DFT results

- Al3NbW2Ag2 (Pmm2), at 3 GPa: SOGGA density of states within about 0.2 eV of the Fermi level 0.463 states/eV per atom
- HfNiGa (P-62m), +1.5% biaxial strain in the (0001) plane: rev-vdW-DF2 density of states within about 0.2 eV of the Fermi level 0.365 states/eV per atom
- Ga4Fe4C (I4/mmm): PBEsol density 8.049 g/cm³, mean distance to the nearest neighbour 2.090 Å, lattice constant a 5.841 Å, lattice constant c 6.220 Å, mean distance from the C site to its 2 nearest neighbours 1.720 Å
- La2FeO4 (I4/mmm): PBEsol density of states within about 0.2 eV of the Fermi level 0.323 states/eV per atom, spin polarisation near the Fermi level -42.25 %, largest spin moment on one atom 2.574 μB
- Sr3CaCd4O8 (Pm): PBEsol hole mass (harmonic mean over directions) 1.375 m_e
- HfS2 (hafnium disulphide) (P63/mmc), on the lattice of TiS2: r2SCAN+D3(BJ) computed band gap 0.16 eV; vs lab value: unstrained HfS2 (P-3m1): band gap 1.7 eV
- NbV2Si (Ama2): PBEsol bulk modulus 200 GPa
- Zr6RuGa2 (P-62m): HSE06 density of states within about 0.2 eV of the Fermi level 0.789 states/eV per atom, shear modulus (Hill average) 56.43 GPa, Young's modulus (Hill average) 145.7 GPa, elastic constant C11 191.0 GPa, elastic constant C12 89.93 GPa, elastic constant C13 75.21 GPa
- MgGaB4 (Immm): MACE-MPA-0 (machine-learned potential) volume 9.5 Å³/atom
- MnCo2Tl3 (P4/mmm): MACE-MPA-0 (machine-learned potential) volume 17.7 Å³/atom
- SiO2 (silicon dioxide) (C2/m): r2SCAN energy of formation -3.00 eV/atom; vs lab value: SiO2 (cristobalite): formation enthalpy -909.5 kJ/mol (298 K)
- CaIrRhO6 (P-31m), on the lattice of SrIrRhO6: PBEsol mean distance to the nearest neighbour 2.009 Å, mean distance from the Ca site to its 6 nearest neighbours 2.489 Å
- InSeCl (indium selenide chloride) (Pmmn), on the lattice of ScSeCl: MS1 median energy of the optical transitions 5.717 eV
- Ta3P4 (Immm): r2SCAN energy of formation -0.68 eV/atom
- Ti3Ru2Al (P4/mmm): PBEsol density of states within about 0.2 eV of the Fermi level 0.687 states/eV per atom, shear modulus (Hill average) 82.32 GPa, Young's modulus (Hill average) 214.2 GPa, elastic constant C11 318.5 GPa, elastic constant C12 104.1 GPa, elastic constant C13 148.3 GPa
- Sn3Hg3Se2Te4 (C2/m), C2/m order with 50% unlike pairs: MS0 (remark: doubtful: it includes the strain energy of another functional's geometry) energy of formation -0.19 eV/atom
- TeOI2 (Pmmn): AK13 hole mass (harmonic mean over directions) 1.171 m_e
- Ag5SbS4 (C2/m), +2% uniaxial strain along [100], other dimensions held: r2SCAN mean distance to the nearest neighbour 2.590 Å, shortest distance from S to its first shell of neighbours 2.512 Å, longest distance from S to its first shell of neighbours 2.965 Å
- K2MgCoH6 (P-3m1), at 2.5 GPa: PBEsol density of states within about 0.2 eV of the Fermi level 0.280 states/eV per atom
- HfZrB2 (P4/mmm): PBEsol elastic constant C13 61.51 GPa, elastic constant C33 406.2 GPa, elastic constant C44 52.04 GPa, Poisson's ratio (Hill average) 0.288, longitudinal speed of sound in a polycrystal 5.830 km/s, transverse speed of sound in a polycrystal 3.180 km/s
- Ca4TeSF4 (Cmmm): r2SCAN onset of strong absorption (10 per μm) 3.648 eV, reflectance at 589 nm 13.70 %, refractive index at 589 nm 2.176, extinction coefficient at 589 nm 0.000, refractive index at 193 nm 1.803, extinction coefficient at 193 nm 1.880
- CuMo7 (P4/mmm): PBEsol volume 15.0 Å³/atom
- LiHfRhPb (F-43m): PET-OMat-S (machine-learned potential) energy of formation -0.47 eV/atom
- Mg2Y3Sn (P-3m1), +2.4% biaxial strain in the (0001) plane, other dimensions held: SevenNet-0 (machine-learned potential) energy relative to the unstrained cell 9.980 meV/atom, mean in-plane stress, positive in tension 2.324 GPa